Compound; Space group; measured; Functional; Remark; Theoretical energy band gap [eV]
Tl3Cu6Mg16Al7Se32; P-42m; -; r2SCAN meta-GGA; -; 0.4
TiS3; P2_1/m; band gap 0.9 eV (77 K, photocurrent spectroscopy); DD-RSH-CAM; -; 1.2
MnV2O7; Cc; -; r2SCAN+U; -; 1.8
beta-Li3TaO4; C2/c; smallest direct gap 4.85 eV (diffuse reflectance); r2SCAN meta-GGA; -; 5.2
Cu2SiS3; Cmc2_1; Cu2SiS3 (phase not stated): band gap 2.56 eV; r2SCAN meta-GGA; -; 0.4
PrCdPSe; P3m1; -; DD-r2SCANH; 4f levels left out; 1.9
Li7CuSi4O12; P1; -; r2SCAN meta-GGA; -; 2.5
Be2Si2SbAs3; C2; -; HSE06 with spin-orbit coupling; -; 1.3
Sr2PbO4; Pbam; band gap 1.75 eV (orthorhombic Pbam, powder, 300 K, UV-Vis diffuse reflectance); HSE06 hybrid DFT; -; 2.6
Bi4B6O15; C2/c; -; HSE06 hybrid DFT; -; 4.6
olivine-type Ca2SnS4; -; Ca2SnS4 (orthorhombic): band gap 2.32 eV; HSE06 hybrid DFT; -; 3.4
MnRh2ZnSb; P3m1; -; r2SCAN meta-GGA; -; 0.0